Simulation summary

With vdW-DF-cx, we obtain for Mg2GeSe4 (space group Pnma) an a of 13.468 angstrom, a length of lattice vector b of 7.839 angstrom and a unit-cell parameter c of 6.342 angstrom.
Calculations on Ga1 Hf1 Pd2 (space group Fm-3m) with rev-vdW-DF2 yield an a of 6.386 angstrom.
With r2SCAN+D3, we obtain for Ba1 O5 Y2 Zn1 (space group Pnma) an a of 12.288 angstrom, a length of lattice vector b of 5.692 angstrom and a unit-cell parameter c of 7.043 angstrom. As measured, it has a = 7.07, b = 12.337, c = 5.709 Å (orthorhombic green phase (BaY2CuO5 type), (Pbnm setting, x-ray powder Rietveld refinement, on the paper's own axes).
Calculations on B20 iron monosilicide with RPBE yield an a of 4.475 angstrom. Experimentally, it has a = 4.49 Å (B20, powder, mechanically alloyed, formed alongside B2 Fe(Al,Si)).
With r2SCANh, we obtain for Pr1 Pt2 (space group Fd-3m) an a of 7.773 angstrom. Experiment gives it a = 7.709 Å (diffraction).
Calculations on Ge3 La5 (space group P63/mcm) with BLYP yield an a of 9.129 angstrom and a unit-cell parameter c of 7.182 angstrom. In the lab, it shows a = 8.958, c = 6.795 Å (Mn5Si3 type, x-ray diffraction).
Calculations on NbCo3 (space group P63mc) with r2SCAN+D4 yield an a of 4.708 angstrom and a unit-cell parameter c of 15.570 angstrom.
With RPBE, we obtain for B2 ScCu an a of 3.297 angstrom. Experimentally, ScCu (Pm-3m) has a = 3.256 Å (CsCl type, 298 K).
With vdW-DF-cx, we obtain for dimorphite (tetraarsenic trisulfide) an a of 8.946 angstrom, a length of lattice vector b of 7.825 angstrom and a unit-cell parameter c of 10.121 angstrom. Experimentally, As4S3 (Pnma) has a = 11.21, b = 9.9, c = 6.58 Å (diffraction, on the paper's own axes).
With AM05, we obtain for K3 Na1 Se8 Sn3 (space group P4/nbm) an a of 8.273 angstrom and a unit-cell parameter c of 13.777 angstrom.
With revTPSS, we obtain for CaF2-type cobalt disilicide an a of 5.304 angstrom. Measurements on it find a = 5.376 Å (fluorite type).
Calculations on antifluorite potassium telluride with PBE yield an a of 8.232 angstrom. Measurements on K2Te (Fm-3m) find a = 8.168 Å (antifluorite).